Computed values

UMn2Ge2 (space group I4/mmm) (+3.6% biaxial strain in the (001) plane, other dimensions held) was studied in HLE17 (remark: doubtful), where its net magnetic moment μ equals 0.83 μ_B/atom. Experimentally, UMn2Ge2 (I4/mmm) has a net moment of 1.2 μB/atom (roughly, at a low temperature, by pulsed-field magnetisation, on a single crystal).

tetragonal KMnAs (space group P4/nmm) (P = 4.5 GPa) was studied in PBEsol, where its net magnetic moment μ equals 0.47 μ_B/atom.

UCo6Ge6 (space group P6/mmm) (+2.4% uniaxial strain along [11-20]) was studied in r²SCAN, where its net magnetic moment μ equals 0.60 μ_B/atom.

Within r²SCAN, tetragonal manganese mononitride (space group I4/mmm) (-1% equibiaxial strain in (100)) is found to have a net magnetic moment μ of 0.00 μ_B/atom.

Within PBEsol+SOC, cubic VAu3 (space group Pm-3m) (↑↑↓↓) is found to have a net magnetic moment μ of 0.00 μ_B/atom.

Within PBEsol, hexagonal UPtSn (space group P-62m) (+1.5% [1-100] uniaxial strain, lateral dimensions fixed) is found to have a net magnetic moment μ of 0.90 μ_B/atom.

Fe5Pt4Pd (space group Pmmm) was studied in r2SCAN-L, where its net magnetic moment μ equals 1.63 μ_B/atom.

orthorhombic MnNF (space group Pmn2_1) (P = 8 GPa) was studied in LDA, where its net magnetic moment μ equals 0.00 μ_B/atom.

Within SCAN+rVV10, trigonal MoVTe4 (space group P-3m1) (-2% equibiaxial strain in (0001)) is found to have a net magnetic moment μ of 0.17 μ_B/atom.

orthorhombic iron metagermanate (space group Cmcm) was studied in PBEsol, where its net magnetic moment μ equals 0.80 μ_B/atom.

Within optB88-vdW, trigonal Ca3FeNb2O9 (space group P-3m1) is found to have a net magnetic moment μ of 0.00 μ_B/atom.

rhombohedral CoCrH6 (space group R-3) was studied in PBEsol+SOC, where its net magnetic moment μ equals 0.38 μ_B/atom.

Within TM, beta-oxygen (space group R-3m) (-1% equibiaxial strain in (0001)) is found to have a net magnetic moment μ of 1.00 μ_B/atom.

Within WC, tetragonal Mn2Ru3Pt2Ni3 (space group P4/mmm) is found to have a net magnetic moment μ of 0.73 μ_B/atom.

PtV2Se6 (space group C2/m) (spins ferromagnetic) was studied in HSE06+D3(BJ), where its net magnetic moment μ equals 0.27 μ_B/atom.

Within r²SCAN, U2N2Te (space group I4/mmm) (+3.6% shear strain between [100] and [001]) is found to have a net magnetic moment μ of 0.80 μ_B/atom.

tetragonal gadolinium copper oxide (space group I4/mmm) was studied in PBEsol, where its net magnetic moment μ equals 2.00 μ_B/atom.

Within r²SCAN, rhombohedral NaLi2MoF6 (space group R-3) is found to have a net magnetic moment μ of 0.30 μ_B/atom.

cubic Mo3Fe (space group Pm-3n) was studied in AM05, where its net magnetic moment μ equals 0.51 μ_B/atom.

orthorhombic Mn2C (space group Pnnm) (+1.6% [010] uniaxial strain, lateral dimensions fixed) was studied in SCAN, where its net magnetic moment μ equals 1.76 μ_B/atom.

Within r²SCAN, tetragonal strontium iron molybdenum oxide (space group P4/mmm) (remark: doubtful) is found to have a net magnetic moment μ of 0.40 μ_B/atom. In experiments on Sr2FeMoO6 (tetragonal double perovskite, I4/m), the saturation moment per atom is 0.37 μB (polycrystal, 8.8% Fe/Mo antisite disorder, magnetisation curve).

Within MS-B86bl, Mn2CuGa (space group P4/mmm) is found to have a net magnetic moment μ of 1.51 μ_B/atom.

Within HISS, hexagonal vanadium(II) selenide (space group P6_3/mmc) (-1.2% equibiaxial strain in (10-10)) (remark: not the ground state) is found to have a net magnetic moment μ of 1.50 μ_B/atom.

Within LDA, tetragonal Sc5CoGa4 (space group P4/mmm) (-2% equibiaxial strain in (001)) is found to have a net magnetic moment μ of 0.04 μ_B/atom.